With LDA (VWN), we obtain for Ir2Mn [No. 65] (uniaxial ε_[010] = +3.6%, ε⊥ = 0) a magnetic moment per atom of 0.83 μB/atom.
With DFT-PBEsol, we obtain for Au2IrZn3Zr3 [No. 189] a K0 of 147 GPa.
With DFT-PBEsol, we obtain for rock-salt FNa (-3% equibiaxial strain in (111)) an E_strain of 7.664 meV per atom and an avg. in-plane stress (+ = tension) of -3.151 GPa.
Calculations on CdGaInSe2Te2 [No. 5] (at 4 GPa) with HISS yield a theoretical band gap of 2.23 eV.
With TM, we obtain for Ba3Mg3AsP2H3 [R3] a theoretical Eg (direct) of 2.172 eV.
With DFT (r2SCAN), we obtain for Ag2CsF6Rh [No. 148] a lattice constant a of 6.394 Å, a lattice constant c of 14.96 Å, a mass per unit volume of 5.319 g cm⁻³, a ⟨dNN⟩ of 2.156 Å, a shortest Ag–neighbor distance in the first coordination shell of 2.336 Å and a longest Ag bond length in the first coordination shell of 2.614 Å.
Calculations on Al4PAs3 [Amm2] (at 6 GPa) with DFT (r2SCAN) yield a longest As bond length in the first coordination shell of 2.407 Å and a (V − V0)/V0 of -6.344 %.
Calculations on ordered Sc0.25Ga0.5Al0.25N [No. 10] with DFT-PBEsol yield a mass per unit volume of 5.774 g cm⁻³, a ⟨dNN⟩ of 2.090 Å, a lattice constant a of 5.162 Å, a b lattice parameter of 3.030 Å, a lattice constant c of 5.210 Å and a lattice angle β of the conventional cell of 109.3 degrees.
Calculations on F6PtTl [No. 12] with DFT (LDA) yield a density of states within about 0.2 eV of the Fermi energy of 0.231 states/eV per atom.
With PET-OMAD-S (machine-learned potential), we obtain for BCuS2 [No. 4] (remark: without LO-TO splitting) a highest phonon wavenumber at q = 0 (without LO–TO splitting) of 866 cm-1.
Calculations on Al6CuSi2 [No. 189] with DFT-PBEsol yield a volume per atom of 15.6 Å³/atom.
Calculations on Al3CoTa2 [No. 166] with hybrid DFT (HSE06) (remark: without LO-TO splitting) yield a highest phonon wavenumber at q = 0 (without LO–TO splitting) of 550 cm-1.
With rVV10, we obtain for Al2Mo3TaTi2 [No. 5] (remark: doubtful: it includes the strain energy of another functional's geometry) a heat of formation of -0.22 eV atom⁻¹.
Calculations on orthorhombic Cu2GeSe3 (-0.5% equibiaxial strain in (001)) with DFT-PBEsol yield a volume per atom of 21.1 Å³/atom. Measurements on unstrained Cu2GeSe3 (Cc) find a volume of 21.48 Å³/atom (293 K, diffraction).
Calculations on HI2Rb [No. 140] with DFT-PBEsol yield a static εr of 8.0.
With LAK, we obtain for O6Ra2TaTl [No. 225] (remark: doubtful) an orientationally averaged effective hole mass (harmonic average) of 1.869 m_0.
Calculations on AuLaO2 [R-3m] with DFT (r2SCAN) yield a static εr of 12.9.
Calculations on In2O5Sr2 [No. 121] with DFT (LDA) yield a conduction-band effective mass of 0.29 m_0.
Calculations on ZnCdTe2 [Cm] with hybrid DFT (HSE06) yield an avg. distance from Zn to its 4 NNs of 2.677 Å.
Calculations on LaSTeTl [No. 160] with PET-OMat-S (machine-learned potential) yield a volume per atom of 34.2 Å³/atom.
With DFT (r2SCAN), we obtain for Al3NP2 [No. 44] an orientationally averaged effective hole mass (harmonic average) of 0.496 m_0.
With MS-PBEl, we obtain for LaY2Ga [Pmm2] a density of states within about 0.2 eV of the Fermi energy of 1.324 states/eV per atom and an average electron speed at the Fermi level of 2.031 10⁵ m/s.
Calculations on Cl6RbSbSr [No. 149] with DFT-PBEsol (remark: without LO-TO splitting) yield a highest phonon wavenumber at q = 0 (without LO–TO splitting) of 240 cm-1.
Calculations on EuHO [No. 166] (-1.5% equibiaxial strain in (0001)) with PET-OMat-S (machine-learned potential) yield a frequency of the lowest Γ-point optical mode (negative values denote imaginary frequencies) of 94.46 cm-1.
Calculations on LaAuTe2 [Pnnm] with DFT (r2SCAN) yield a volume per atom of 35.1 Å³/atom.
With GW (G0W0@HSE06), we obtain for ordered In0.5Al0.5N [No. 160] (+1.6% (10-10) biaxial strain, out-of-plane dimension fixed) a theoretical Eg (direct) of 2.048 eV. In experiments on In0.5Al0.5N (alloy, wurtzite, P63mc), the optical gap is 2.56 eV (film, sputtered on sapphire, degenerate n-type 10^20-10^21 cm-3, Burstein-Moss shifted).
Calculations on Zn2HfSnO6 [P21/c] with DFT (r2SCAN) yield a conduction-band effective mass of 0.29 m_0.
Calculations on Cs2Sr2PBi [P4mm] (+3% biaxial strain in the (100) plane, other dimensions held) with hybrid DFT (HSE06) yield a theoretical band gap of 1.30 eV.
With r2SCAN+D4+SOC, we obtain for ordered In0.25Al0.75P0.5Sb0.5 [No. 160] a volume per atom of 25.8 Å³/atom.
Calculations on Mn3Ni [No. 221] with PET-OMat-S (machine-learned potential) yield a K0 of 160 GPa.
Calculations on HfTiZn [No. 129] with MACE-MPA-0 (machine-learned potential) yield an arithmetic mean of the Voigt and Reuss shear moduli of 47.89 GPa, a VRH Young's modulus of 124.8 GPa, a C11 of 160.1 GPa, a C12 of 56.08 GPa, a C13 of 96.74 GPa and a C33 of 137.4 GPa.
With DFT-PBEsol, we obtain for Cu3S2TaTe2 [No. 35] (at 2 GPa) a volume per atom of 21.6 Å³/atom.